Simulation summary

compound  space group  case  method  result  measured
Na2PdNiO4  P2/m  parallel spin alignment  r2SCAN meta-GGA  density of states within about 0.4 eV of the Fermi level 0.245 states/eV per atom; spin polarisation near the Fermi level 21.97 %; largest spin moment on one atom 1.602 μB  -
PtLi7  Fm-3m  +3% biaxial strain in the (001) plane, other dimensions held  DFT-LDA  energy relative to the unstrained cell 5.271 meV/atom; mean in-plane stress, positive in tension 1.803 GPa  -
BaAl2Fe2O7  P6_3/m  under an applied pressure of 4.5 GPa  HSE06 hybrid DFT  calculated band gap 3.3 eV  -
RhNiSi3Ge  Cm  -  DFT (PBEsol)  energy relative to the Pm order 6.290 meV/atom  -
Sr3BiO6  R-3  +1% uniaxial strain along [0001], other dimensions held  DFT (PBEsol)  energy relative to the unstrained cell 0.393 meV/atom; uniaxial stress, positive in tension 1.054 GPa  -
orthorhombic barium metasilicate  -  (100)-plane biaxial strain: -3.6%, cell clamped out of plane  HSE06+BSE  refractive index at 589 nm with excitons 1.806  unstrained BaSiO3 (P212121): refractive index = 1.67
La3NbO7  Pnma  -  HSE06 hybrid DFT  calculated band gap 4.5 eV  La3NbO7 (phase not stated): band gap = 3.9 eV (powder)
molybdenum disulfide (MoS2)  P-6m2  +3% equibiaxial strain in (0001)  HSE06+D3  lattice constant a 3.228 Å; lattice constant c 19.04 Å; density 4.642 g/cm³; mean distance to the nearest neighbour 2.404 Å; shortest distance from Mo to its first shell of neighbours 2.404 Å; longest distance from Mo to its first shell of neighbours 2.404 Å  unstrained MoS2 (P63/mmc): density = 4.96 g/cm³
Ti3MoAl2  P-3m1  -  PET-OMat-S (machine-learned potential)  formation energy -0.4 eV per atom  -
carbon dioxide (CO2)  P4_2/mnm  under an applied pressure of 2 GPa  HSE06 hybrid DFT  calculated smallest direct gap 9.232 eV  -
VHfTaS6  R3  on the lattice of VHfTaSe6  rev-vdW-DF2  mean distance to the nearest neighbour 2.474 Å; mean distance from the S site to its 3 nearest neighbours 2.497 Å  -
HfZr2VN4  Cm  +0.75% uniaxial strain along [100]  HISS  net magnetic moment 0.0 μB per atom  -
perfluoronaphthalene (C10F8)  -  -  r2SCAN+D3(BJ)-ATM  volume 12 Å³ per atom  volume = 11.76 Å³/atom (100 K, diffraction)
AuAg2Sn4  C2/m  -  PET-OMat-S (machine-learned potential)  formation energy -0.1 eV per atom  -
UV2O6  C2/m  -  MACE-MPA-0 (machine-learned potential)  shear modulus (Hill average) 46.17 GPa; Young's modulus (Hill average) 125.8 GPa; Poisson's ratio (Hill average) 0.363; longitudinal speed of sound in a polycrystal 5.752 km/s; transverse speed of sound in a polycrystal 2.671 km/s; elastic Debye temperature 386.6 K  -
Ir2PdZn5  I4/mmm  -  r2SCAN meta-GGA  density of states within about 0.2 eV of the Fermi level 0.256 states/eV per atom  -
Y4SiGeS2  Cmmm  -  MGGAC  calculated band gap 0.0 eV  -
AgCu4NiSn2  Pmm2  -  DFT (PBEsol)  volume 14 Å³ per atom  -
VRhCoIr  Pmmm  -  PBEsol+SOC  density of states within about 0.2 eV of the Fermi level 0.630 states/eV per atom  -
Cu5SnPb  P4/mmm  -  r2SCAN meta-GGA  volume 16 Å³ per atom  -
chalcopyrite AgAlS2  I-42d  -2% biaxial strain in the (100) plane  PET-OMat-S+D3(BJ) (machine-learned potential)  volume 21 Å³ per atom  unstrained AgAlS2 (I-42d): volume = 20.80 Å³/atom (diffraction)
EuCo4P3  P4/mmm  on the lattice of EuCu4P3  PBEsol+SOC  density of states within about 0.2 eV of the Fermi level 1.190 states/eV per atom; largest spin moment on one atom 6.378 μB; largest orbital moment on one atom, in size 0.464 μB  -
AgNaAl2Te4  I-4  -  PET-OMat-S (machine-learned potential)  bulk modulus 33 GPa  -
Sr10N4SeS3  P1  -2% biaxial strain in the (010) plane  r2SCAN+D3(BJ)  hole mass (harmonic mean over directions) 1.751 m_e; energy relative to the unstrained cell 6.950 meV/atom; mean in-plane stress, positive in tension -2.270 GPa  -